wolframite-type gallium tantalate in P2/c, Ir-on-Ga substitution (IrGa), Ir doping level: 25% / DD-r2SCANH+SOC / calculated widest DOS gap near the Fermi level E_F: 3.692 eV / calculated highest occupied to lowest unoccupied eigenvalue gap: 3.692 eV [experimental value: undoped GaTaO4 (P2/c): band gap = 4.61 eV (powder, diffuse reflectance)]
wolframite-type MgWO4 in P2/c, Ni substituting for Mg, 1 in 8 / HSE06 hybrid DFT / calculated widest DOS gap near the Fermi level E_F: 4.706 eV / calculated highest occupied to lowest unoccupied eigenvalue gap: 4.706 eV / total magnetic moment per cell: 2 Bohr magnetons / maximum spin magnetic moment on a single atom: 1.760 Bohr magnetons [experimental value: undoped MgWO4 (wolframite, monoclinic, P2/c): band gap = 4.06 eV]
ZnAl in P4/nmm, (100) surface, 12.7 Å film / optB88-vdW (remark: doubtful: it includes the strain energy of another functional's geometry) / surface formation energy: 0.84 J/m2
Ga3Al3P5Sb in P3m1 / vdW-DF-cx / calculated highest occupied to lowest unoccupied eigenvalue gap: 0.000 eV
tetragonal Mg2Pt9Sn in P4/mmm, neutral Pt vacancy (VPt) (site 1 of 4), supercell size: 24 atoms, reference: pure elements / DFT (PBEsol) / E_f: 1.06 eV
cubic AlCoMn2 in F-43m, Ag-on-Mn substitution (AgMn) (next to 4 Al and 4 Mn), Ag doping level: 6.25% / r2SCAN+rVV10 / total magnetic moment per cell: 61.99 Bohr magnetons / maximum spin magnetic moment on a single atom: 3.683 Bohr magnetons
monoclinic FeRuTe4 in P2/m, S-on-Te substitution (STe) (3-fold site), 1 in every 16 substituted / WC (remark: doubtful: it includes the strain energy of another functional's geometry) / ΔE_sub: 0.22 eV
monoclinic Cd4S6SeZn3 in C2, middle dopant pair / HSE06 hybrid DFT / calculated widest DOS gap near the Fermi level E_F: 2.234 eV / calculated highest occupied to lowest unoccupied eigenvalue gap: 2.234 eV / pair binding energy (negative = bound): 0.004 eV
CsHg2GaSe4 in I222, (001) surface, 9.1 Å film / HSE06 hybrid DFT / nearest-neighbor distance averaged over all atoms: 2.604 Å / extent of the slab's atomic coordinates along the surface normal: 7.985 Å / minimum distance between any two atoms: 2.430 Å
orthorhombic Ag2InMg8 in Imm2, (010) slab, 21.3 Å thick film / r2SCAN+D3(BJ) / surface formation energy: 0.96 J/m2
trigonal S3SeVW in P3m1, P-on-S substitution (P_S) (site 1 of 6), 1 in every 18 substituted / r2SCAN+D3(BJ)-ATM (remark: doubtful: it includes the strain energy of another functional's geometry) / ΔE_sub: 1.94 eV
orthorhombic AlInZr4 in Amm2 / r2SCAN meta-GGA / near-Fermi-level density of states (DOS, window half-width ≈ 0.4 eV): 0.883 states/eV per atom / G_Hill: 53.75 GPa / VRH-averaged elastic modulus E: 137.9 GPa / mixing enthalpy with respect to P63/mmc Zr2In and P63/mmc Zr2Al: 9.570 meV/atom / Poisson's ratio from the Hill-averaged bulk and shear moduli: 0.283 / aggregate compressional wave velocity V_P: 5.216 km/s
CaMg3Zn in P21/m / r2SCAN+D3(BJ) (remark: doubtful: it includes the strain energy of another functional's geometry) / formation enthalpy: -0.11 eV per atom
trigonal SSe3SnTa in P3m1, Bi-on-S substitution (BiS), 1 in every 4 substituted / HSE06+D3(BJ) (remark: doubtful: it includes the strain energy of another functional's geometry) / ΔE_sub: 2.36 eV
antiperovskite AlCY3, B-on-C substitution (BC), 1 in every 8 substituted / MACE-MPA-0 (machine-learned potential) / ΔE_sub: 1.59 eV
tetragonal In3Ni in P42/mnm / DFT (PBEsol) / cell volume per atom: 20.7 Å^3/atom